## MoBeGe [Cmcm]
r²SCAN results
volume: 12.5 Å³/atom

## tetragonal AcAgTe2 [P-421m, tetragonal]
r2SCAN+rVV10 results
volume: 36.0 Å³/atom

## rhombohedral ScRh3H2 [R3m, rhombohedral]
r²SCAN results
volume: 11.0 Å³/atom

## tetragonal Nb3Se2 [I4/mmm, tetragonal]
optB86b-vdW results
volume: 19.5 Å³/atom

## orthorhombic NaCdVO4 [Cmcm, orthorhombic]
r²SCAN results
volume: 13.4 Å³/atom
experimental value: volume 13.19 Å³/atom (diffraction)

## triclinic Cr2SeS2 [P-1, triclinic]
r²SCAN results
volume: 18.2 Å³/atom

## tetragonal LuAgS2 [I41/amd, tetragonal]
HSE results
volume: 21.5 Å³/atom

## cubic Li2AlGe [F-43m, cubic]
r²SCAN results
volume: 16.1 Å³/atom

## monoclinic CaV2O6 [C2/m, monoclinic]
r2SCAN+rVV10 results
volume: 12.1 Å³/atom

## Ba4Ti3GeO12 [R3m]
r²SCAN results
volume: 12.7 Å³/atom

## triclinic CaTeF6 [P1, triclinic]
r²SCAN results
volume: 14.9 Å³/atom

## tetragonal Ba2CuTeO6 [I4/mmm, tetragonal]
r²SCAN results
volume: 13.6 Å³/atom
experimental value: Ba2CuTeO6 (I4/m): volume 13.50 Å³/atom (diffraction)

## trigonal Au3ScBr6 [P312, trigonal]
r²SCAN results
volume: 29.8 Å³/atom

## rhombohedral CaGeO3 [R-3, rhombohedral]
HSE results
volume: 11.6 Å³/atom
experimental value: CaGeO3 (Pnma): volume 10.32 Å³/atom (diffraction)

## rhombohedral PbBi2Po2Te2 [R-3m, rhombohedral]
optB86b-vdW results
volume: 35.3 Å³/atom

## orthorhombic ZrTiH2 [Pmmm, orthorhombic]
r²SCAN results
volume: 11.5 Å³/atom

## orthorhombic Tl3VO4 [Imm2, orthorhombic]
r2SCAN+rVV10 results
volume: 18.9 Å³/atom

## orthorhombic CoAsO4 [Cmmm, orthorhombic]
r²SCAN results
volume: 8.9 Å³/atom

## trigonal K7Sr2P [P-3m1, trigonal]
r²SCAN results
volume: 63.6 Å³/atom

## monoclinic Pt2O3F2 [C2/m, monoclinic]
r²SCAN results
volume: 11.8 Å³/atom

## cubic Tm2NiPd3Sn2 [Pn-3m, cubic]
r²SCAN results
volume: 18.1 Å³/atom

## triclinic BaCaCl8 [P-1, triclinic]
r2SCAN+rVV10 results
volume: 28.5 Å³/atom

## Hf2SnN MAX phase
GGA-PBEsol results
volume: 16.3 Å³/atom

## Ba2Sr2Sn3Si [Imm2]
GGA-PBEsol results
volume: 34.1 Å³/atom